{"compound": "beta-Ga2O3", "space_group": "C2/m", "system": "+3% uniaxial strain along [010]", "measured": "unstrained Ga2O3 (C2/m): volume 10.44 Å³/atom (273 K, diffraction)", "method": "SevenNet-0+D3(BJ) (machine-learned potential)", "average volume per atom [Å³ per atom]": 11}